With MACE-MPA-0 (machine-learned potential), we obtain for LiO$_{3}$Ta (#127) a volume of 11.7 Å³/atom. In the lab, LiO3Ta (R3c) shows a volume of 10.56 Å³/atom (diffraction). With HSE06@PBE, we obtain for ordered Sn$_{0.5}$Si$_{0.5}$O$_{2}$ (#3) (-1% uniaxial strain parallel to [010]) a calculated smallest direct gap of 4.035 eV. With WC, we obtain for KLaSn2O6 (P4/mmm) (at 10 GPa) a calculated smallest direct gap of 2.804 eV. Calculations on cubic BaFeO$_{3}$ (#221) (without spin polarization) with GGA-PBEsol yield an energy relative to the ferromagnetic start of 950.0 meV per Fe atom.